Q: What does PBEsol give for monoclinic Mg2Hg4TeSe5 (space group Cm)?
A: The formation energy is -0.49 eV per atom.

Q: What does r2SCAN give for wurtzite-stannite ZnCu2SiS4?
A: The static dielectric constant is 8.8.

Task: estimate the PBEsol result for ZnGeN2 (space group I-42d) (+1% biaxial strain in the (001) plane) (remark: without LO-TO splitting).
Answer: highest zone-center phonon 738 cm⁻¹
As measured, unstrained ZnGeN2 (Pna21) has a highest zone-centre phonon of 785.9 cm⁻¹ (single crystal, polarized micro-Raman).

Task: estimate the SG4 result for MoPt2-type VPt2 ((010) biaxial strain, ε = -2.25%).
Answer: lowest optical phonon at the zone centre (negative if imaginary) 111.1 cm⁻¹

Task: estimate the r2SCAN result for trigonal Na2LiRhH6 (space group P-3m1) ((0001) biaxial strain, ε = -0.8%).
Answer: volume 11.3 Å³ per atom

Q: What does B1WC give for monoclinic ZnCd3Te3S (space group Cm)?
A: The calculated smallest direct gap is 1.505 eV.

Q: What does PBEsol+D3(BJ) give for Cu2HgSiSeS2Te (space group Cm)?
A: The calculated smallest direct gap is 0.458 eV.

Q: What does MS-PBEl give for FeRh2In (space group Fm-3m) (remark: doubtful: it includes the strain energy of another functional's geometry)?
A: The formation energy is -0.29 eV per atom.

Task: estimate the PBEsol result for tetragonal ZnTiN2 (space group I-42d).
Answer: volume 11.8 Å³ per atom

Task: estimate the TPSS result for AlB2-type VB2 (space group P6/mmm) (+4.5% [0001]/[1-100] shear strain).
Answer: calculated band gap 0.00 eV
As measured, unstrained VB2 (P6/mmm) has a band gap of 0 eV (a metal, no gap).

Task: estimate the PBEsol result for orthorhombic Fe2PdPtNi4B4 (space group Amm2).
Answer: volume 9.4 Å³ per atom

Task: estimate the HSE06 result for cubic SrZrRhAl (space group F-43m).
Answer: calculated smallest direct gap 1.305 eV and hole mass (harmonic mean over directions) 0.279 m_e

Q: What does optB88-vdW give for monoclinic RuAsS (space group P21/c) (with the lattice vectors of RuAsSe)?
A: The calculated smallest direct gap is 1.046 eV.

Task: estimate the PET-MAD-S 1.6 (machine-learned potential) result for trigonal BaSrAg2P2 (space group P-3m1) ((0001) biaxial strain, ε = -1.2%).
Answer: energy relative to the unstrained cell 3.128 meV/atom and mean in-plane stress, positive in tension -1.712 GPa

Q: What does PBEsol give for Cs2Li2ThO4 (space group C2/m) (on the lattice of Rb2Li2ThO4)?
A: The lowest optical phonon at the zone centre (negative if imaginary) is 44.08 cm⁻¹, the mean electronic relative permittivity is 3.763 and the long-wavelength refractive index (mean over directions) is 1.940.

Task: estimate the r2SCAN result for tetragonal Rb2BaPtO4 (space group I-4m2) (with the lattice vectors of K2BaPtO4).
Answer: density of states within about 0.2 eV of the Fermi level 1.238 states/eV per atom

Task: estimate the N12 result for CdAl2S4 (space group P-42m).
Answer: calculated smallest direct gap 2.824 eV
Experiment gives CdAl2S4 (I-4) a band gap of 3.82 eV (single crystal, 295 K, transmittance and reflectance).

Q: What does HSE06 give for BaAgSn3 (space group I4mm)?
A: The volume is 29.0 Å³ per atom.

Q: What does r2SCAN give for cubic Mn4Rh4BiSb3 (space group P-43m)?
A: The lowest optical phonon at the zone centre (negative if imaginary) is 86.83 cm⁻¹.

Q: What does r2SCAN give for orthorhombic VNi2 (space group Cmcm)?
A: The volume is 11.2 Å³ per atom.
When VNi2 (Immm) is measured, the volume is 11.57 Å³/atom (diffraction).

Task: estimate the PBEsol result for monoclinic ZnAl2Se2S2 (space group P2).
Answer: transverse speed of sound in a polycrystal 2.796 km/s and elastic Debye temperature 331.6 K

Q: What does LDA give for orthorhombic WCoPt (space group Imm2)?
A: The volume is 13.2 Å³ per atom.

Q: What does r2SCAN give for rhombohedral Ga2NAs (space group R3m) (under 3 GPa)?
A: The volume is 16.3 Å³ per atom.

Q: What does PBEsol give for rhombohedral Mg2Cu3P (space group R-3m) (with the lattice vectors of Mg2Cu3As) (remark: without LO-TO splitting)?
A: The highest zone-center phonon is 281 cm⁻¹.

Q: What does r2SCAN give for Ca2CuAuGa (space group Cm)?
A: The density of states within about 0.4 eV of the Fermi level is 0.456 states/eV per atom, the highest zone-centre vibration of the computed cell is 208.6 cm⁻¹ and the energy of mixing from Ca2Cu2Ga and Ca2Au2Ga in the Immm structure is -20.88 meV/atom.

Task: estimate the PBEsol+U result for Ba2SnOS3 (space group Immm).
Answer: bulk modulus 64 GPa

Q: What does PBEsol give for cubic TaNb2 (space group Fd-3m)?
A: The bulk modulus is 194 GPa.

Q: What does PBEsol give for post-perovskite MgSiO3?
A: The shear modulus (Hill average) is 122.2 GPa, the Young's modulus (Hill average) is 307.9 GPa, the Poisson's ratio (Hill average) is 0.260, the longitudinal speed of sound in a polycrystal is 9.607 km/s and the transverse speed of sound in a polycrystal is 5.475 km/s.
Experimentally, MgSiO3 (Pbca) has a Poisson's ratio of 0.215 (295 K, Voigt-Reuss-Hill average of measured elastic constants). Experimentally, MgSiO3 (bridgmanite, Pnma) has a transverse speed of sound of 6.69 km/s. Experimentally, MgSiO3 (perovskite, Pnma) has a shear modulus of 177 GPa (298 K, Brillouin scattering) and a longitudinal speed of sound of 10.94 km/s (298 K). Experimentally, MgSiO3 (phase not stated) has a Young's modulus of 90 GPa (ceramic).

Q: What does PBEsol give for tetragonal MgHg4O5 (space group I4/m) (with the lattice vectors of MgCd4O5)?
A: The calculated band gap is 0.00 eV.

Task: estimate the MACE-MPA-0 (machine-learned potential) result for tetragonal AlHf2Ti (space group P4/mmm).
Answer: volume 19.3 Å³ per atom

Task: estimate the PBEsol result for chalcopyrite CdSiAs2 (+1.5% [110]/[001] shear strain) (remark: without LO-TO splitting).
Answer: highest zone-center phonon 381 cm⁻¹

Q: What does LDA give for tetragonal Mg3Sc2Os (space group P4/mmm)?
A: The volume is 20.0 Å³ per atom.